Computed values

r2SCAN predicts that Mn4N (#221) (remark: doubtful: it includes the strain energy of another functional's geometry) has an E_f of 0.04 eV/atom. Measurements on it find a formation enthalpy of -127.61 kJ/mol (298 K). PBE gives Ta2NbC3 (Immm) an E_f of -0.64 eV/atom. BLYP predicts that NbVO4 (#65) has an E_f of -2.68 eV/atom. PBEsol predicts that SnTi3S8 (P-4) has an E_f of -0.86 eV/atom. MACE-MPA-0 (machine-learned potential) gives SrMnIn2 (#139) (remark: not the ground state) an E_f of -0.01 eV/atom. PBE predicts that cubic YSn3 has an E_f of -0.43 eV/atom. Experiment gives YSn3 (Pm-3m) a formation enthalpy of -209.2 kJ/mol (calorimetry). PBEsol gives Ge7Si5 (C2) an E_f of 0.01 eV/atom. rev-vdW-DF2 gives HfZr4Ti3Si8 (Pm) (remark: doubtful: it includes the strain energy of another functional's geometry) an E_f of -0.84 eV/atom. PBE+D4 predicts that Li2Br3 (R-3c) (remark: doubtful: it includes the strain energy of another functional's geometry) has an E_f of -1.29 eV/atom. PBEsol predicts that PtNi3Ge4 (#146) has an E_f of -0.23 eV/atom. LDA gives Ge6SSe2Te3 (#5) (remark: doubtful: it includes the strain energy of another functional's geometry) an E_f of -0.12 eV/atom. PBE gives SrAl2TiO6 (I-42m) (remark: doubtful: it includes the strain energy of another functional's geometry) an E_f of -2.78 eV/atom. LAK gives NbW3S7Se (P3m1) (remark: doubtful: it includes the strain energy of another functional's geometry) an E_f of -0.88 eV/atom. rev-vdW-DF2 predicts that BiNbTe4 (#187) has an E_f of -0.13 eV/atom. PBEsol gives ordered Zr0.75Ti0.25O2 (#25) an E_f of -3.39 eV/atom. PBEsol predicts that LaRu2Cd2B (P4/mmm) has an E_f of -0.14 eV/atom. PBE predicts that K5AuPAs (P63mc) (remark: doubtful: it includes the strain energy of another functional's geometry) has an E_f of -0.46 eV/atom. PBE predicts that ordered Cd0.5Hg0.5S0.5Se0.5 (#156) has an E_f of -0.38 eV/atom. WC gives ordered FeSe0.5S0.5 (#26) (remark: doubtful: it includes the strain energy of another functional's geometry) an E_f of -0.31 eV/atom. PBEsol gives Cd6S5Se (Cm) an E_f of -0.61 eV/atom. PET-OMAD-S+D3(BJ) (machine-learned potential) gives ordered InTe0.375Se0.375S0.25 (#6) an E_f of -0.37 eV/atom. PBE predicts that HfVW2Si4 (#25) has an E_f of -0.18 eV/atom. PBE predicts that Co8Si3Ge (Pm) (spins ferromagnetic) (remark: doubtful: it includes the strain energy of another functional's geometry) has an E_f of -0.33 eV/atom. LDA gives PtAuZn2Ge2 (#160) (remark: doubtful: it includes the strain energy of another functional's geometry) an E_f of -0.23 eV/atom. PBE+D3(BJ) gives cubic perovskite AgMgF3 (Pm-3m) an E_f of -2.51 eV/atom. PW91 predicts that PbBi2SnO6 (R3) (remark: doubtful: it includes the strain energy of another functional's geometry) has an E_f of -1.20 eV/atom. PBE gives ordered Cs0.5Rb0.5MgI3 (#187) an E_f of -1.37 eV/atom. PET-OMat-S (machine-learned potential) gives In7P2As5 (#160) an E_f of -0.23 eV/atom. r2SCAN predicts that SrBaHfSnO6 (P4/mmm) has an E_f of -3.12 eV/atom. MACE-MPA-0 (machine-learned potential) gives SrSi2 (#164) an E_f of -0.37 eV/atom. In the lab, SrSi2 (I41/amd) shows a formation enthalpy of -120.9 kJ/mol, or -0.4177 eV/atom (298 K, Knudsen effusion mass spectrometry and weight loss). MACE-MPA-0 (machine-learned potential) predicts that ordered Hf0.25Zr0.75O2 (#121) has an E_f of -3.54 eV/atom. LDA gives AuAl (#166) an E_f of -0.34 eV/atom. When AuAl (β) is measured, the formation enthalpy is -77.4 kJ/mol.